First-principles data

With a fit to the RPA's screening (on r2SCAN's bands), we obtain for ZnAlAsSe (R3m) an inverse screening length μ of 1.20 Å⁻¹.

With RPBE, we obtain for the (0001) surface of NiBe$_3$Al$_2$ (R$\bar{3}$m) an E$_{ad}$ of Cl using RPBE of -1.61 eV, an OH adsorption energy using the revised PBE functional of Hammer, Hansen and Nørskov of -1.81 eV and a RPBE adsorption energy of Cl relative to that of OH of 0.20 eV.

Calculations on CsCl-type MgRh with PBE yield a calculated density of 6.94 g/cc, a cohesive energy E$_c$ of 4.05 eV per atom and a DOS(E$_F$) of 0.56 per eV per atom.

With r2SCAN, we obtain for Zr$_2$N$_2$S (P$\bar{3}$m1) a calculated bandgap energy of 0.89 eV. As measured, Zr2N2S (P63/mmc) has an optical gap of 2.9 eV (film, nanostructure, 99 nm, ellipsometry).